Measurements on unstrained HfS2 (P-3m1) find a highest zone-centre phonon of 336 cm⁻¹ (single crystal, Raman scattering). We ran PBE+D3(BJ) on HfS2 in P-3m1 (on the lattice of HfSe2) (remark: without LO-TO splitting) and found that its maximum zone-center phonon frequency (no LO-TO splitting) is 308 1/cm.
When gallium antimonide (GaSb) in P63mc (at the lattice parameters of InSb) is calculated with DFT (PBE), the lowest optical-branch frequency at the BZ center (negative for an imaginary mode) is 45.67 1/cm.
We ran PET-OMat-S (machine-learned potential) on Fe2CoPt in Pmmm and found that its lowest optical-branch frequency at the BZ center (negative for an imaginary mode) is 120.1 1/cm.
We ran PBE+D3(BJ) on In2SeS in P3m1 (1.5 GPa) (remark: without LO-TO splitting) and found that its maximum zone-center phonon frequency (no LO-TO splitting) is 283 1/cm.
We ran optB88-vdW on MgZnSi2O6 in Cm (+2% strain along the [010] axis, no transverse cell relaxation) and found that its calculated electronic band gap is 3.63 eV.
When Zn3InScO6 in R3m is calculated with DFT (PBEsol), the effective mass of electrons is 0.22 mₑ.
When CaZnF4 in Cmmm is calculated with DFT (PBEsol), the arithmetic mean of the Voigt and Reuss shear moduli is 28.87 GPa and the Young's modulus (Voigt–Reuss–Hill average) is 78.12 GPa.
We ran LAK on KYSn2O6 in Amm2 and found that its calculated electronic band gap is 2.49 eV.
When Sn4S7Se in R3m ([1-100] axis strained uniaxially by +0.75%) is calculated with DFT (PBE), the a is 7.571 angstrom, the lattice parameter c is 18.20 angstrom, the mass density is 4.311 g/cm^3, the mean nearest-neighbour (NN) spacing is 2.612 angstrom, the shortest Sn–neighbor distance in the first coordination shell is 2.598 angstrom and the d_max from Sn to its first coordination shell is 2.730 angstrom.
We ran GFN1-xTB (tight binding) on α-gallium(III) oxide ((11-20) in-plane biaxial strain of -1.5%) and found that its energy difference ΔE with respect to the unstrained lattice is 3.234 meV/atom and its mean in-plane stress σ_∥ (positive = tensile) is -3.461 GPa.
We ran PET-OMat-S (machine-learned potential) on NbTa3Si4 in Pmm2 and found that its volume is 16.1 Å^3/atom.
When BePtSe3 in Cmcm (at 4 GPa) is calculated with PET-OMat-S (machine-learned potential), the volume is 20.2 Å^3/atom.
When gamma-TiCu (8 GPa) is calculated with SCAN, the DOS near E_F (about ±0.2 eV) is 0.544 states/eV per atom and the average v_F is 4.039 10⁵ m/s.
We ran DFT (PBEsol) on Ir2Co3Ni in C2/m and found that its formation enthalpy is 0.05 eV/atom.
When β-silver bismuth selenide ((11-20) in-plane biaxial strain of +1.2%) is calculated with DFT (PBEsol), the energy difference ΔE with respect to the unstrained lattice is 1.997 meV/atom and the mean in-plane stress σ_∥ (positive = tensile) is 1.076 GPa.
When GaAlNAs in P3m1 is calculated with DFT (PBE), the DOS near E_F (about ±0.4 eV) is 0.108 states/eV per atom.